{"formula": "Ga2AlP2As", "sg": "Imm2", "case": "(010) surface, 7.8 Å film", "xc": "RPBE", "ionization energy [eV]": 5.3}
{"formula": "NaCl-type strontium oxide (001) surface", "case": "15.4 Å thin film", "xc": "DFT (PBEsol)", "ionization energy [eV]": 3.6}
{"formula": "Sr2TiSnO6", "sg": "I4/m", "case": "(100) surface, 5.6 Å film", "xc": "DFT (PBEsol)", "ionization energy [eV]": 5.5}
{"formula": "alpha-SnO", "sg": "P4/nmm", "case": "sheet, 3 layers", "xc": "r2SCAN+D3(BJ)", "ionization energy [eV]": 4.4, "observed": "SnO (P4/nmm): ionisation energy = 4.65 eV (film, p-type, measured in air, photoelectron spectroscopy in air)"}
{"formula": "W2MoS3Se3", "sg": "Cm, #8", "case": "sheet, thickness of 2 layers", "xc": "PBE+D3(BJ)", "remark": "doubtful", "ionization energy [eV]": 4.9}
{"formula": "ordered Ga0.5Al0.5As (010) surface", "sg": "Cm, #8", "case": "8.0 Å thin film", "xc": "HSE06@PBE", "ionization energy [eV]": 5.5}
{"formula": "Zr3Se2S4", "sg": "P-1, #2", "case": "sheet, thickness of 2 layers", "xc": "r2SCAN+rVV10", "ionization energy [eV]": 6.5}
{"formula": "orthorhombic vanadium pentoxide (010) surface", "sg": "Pmmn, #59", "case": "11.6 Å thin film", "xc": "DFT (PBEsol)", "ionization energy [eV]": 6.7}
{"formula": "ordered Cd0.5Zn0.5Se (11-20) surface", "sg": "P3m1, #156", "case": "4.1 Å thin film", "xc": "DFT (PBE)", "ionization energy [eV]": 6.0}
{"formula": "γ-lithium aluminate (001) surface", "case": "7.8 Å thin film", "xc": "DFT (PBE)", "ionization energy [eV]": 6.4}
{"formula": "ordered W0.5Mo0.5Se2", "sg": "Pmma, #51", "case": "sheet, thickness 1 layer", "xc": "DFT (PBE)", "ionization energy [eV]": 5.2}
{"formula": "HfSiO4", "sg": "I41/amd", "case": "(110) surface, 7.0 Å film", "xc": "r2SCAN+D3(BJ)-ATM", "ionization energy [eV]": 8.2}
{"formula": "3R-tungsten disulfide", "case": "sheet, thickness of 2 layers", "xc": "DFT-LDA", "remark": "doubtful", "ionization energy [eV]": 5.4, "observed": "WS2 (R3m): ionisation energy = 5.74 eV (film, 1 layer)"}
{"formula": "antifluorite lithium oxide (111) surface", "case": "10.7 Å thin film", "xc": "PBE+D3", "ionization energy [eV]": 4.1}
{"formula": "low cristobalite (silica)", "case": "(001) surface, 5.3 Å thin film", "xc": "HSE06@PBE", "ionization energy [eV]": 9.1, "observed": "SiO2 (amorphous): ionisation energy = 9.4 eV"}
{"formula": "wurtzite indium nitride (11-20) surface", "sg": "P63mc, #186", "case": "9.0 Å thin film", "xc": "DFT (PBE)", "ionization energy [eV]": 5.3}
{"formula": "B1 aluminum nitride (001) surface", "case": "10.1 Å thin film", "xc": "r2SCAN meta-GGA", "ionization energy [eV]": 4.9, "observed": "AlN (P63mc): ionisation energy = 9.5 eV (air-exposed epitaxial film, unchanged after sputter and anneal, synchrotron ARUPS)"}
{"formula": "chalcopyrite-type zinc germanium phosphide (110) surface", "case": "3.9 Å thin film", "xc": "DFT (PBEsol)", "ionization energy [eV]": 5.7}
{"formula": "Ga3Te2Se", "sg": "Cm, #8", "case": "sheet, thickness of 2 layers", "xc": "HSE06@PBE", "ionization energy [eV]": 5.4}
{"formula": "Mo3SSe4Te", "sg": "Cm, #8", "case": "sheet, thickness 1 layer", "xc": "DFT-LDA", "remark": "doubtful", "ionization energy [eV]": 5.8}
{"formula": "Li2NbBiO6 (11-20) surface", "sg": "R-3, #148", "case": "7.9 Å thin film", "xc": "HSE06@PBE", "ionization energy [eV]": 8.4}
{"formula": "rock-salt tin selenide (001) surface", "sg": "Fm-3m, #225", "case": "6.0 Å thin film", "xc": "r2SCAN meta-GGA", "ionization energy [eV]": 4.4, "observed": "SnSe (orthorhombic (GeS-type, Pnma)): ionisation energy = 4.92 eV ((100) face, XPS secondary cut-off)"}
{"formula": "ordered Ga0.25Al0.75Sb (11-20) surface", "sg": "R3m, #160", "case": "4.4 Å thin film", "xc": "r2SCAN+D3(BJ)", "ionization energy [eV]": 5.3}
{"formula": "rutile titanium dioxide (100) surface", "sg": "P42/mnm, #136", "case": "6.9 Å thin film", "xc": "rSCAN", "ionization energy [eV]": 8.3, "observed": "TiO2 (P42/mnm): ionisation energy = 7.67 eV (single crystal, (110) face, UPS work function plus XPS valence-band edge)"}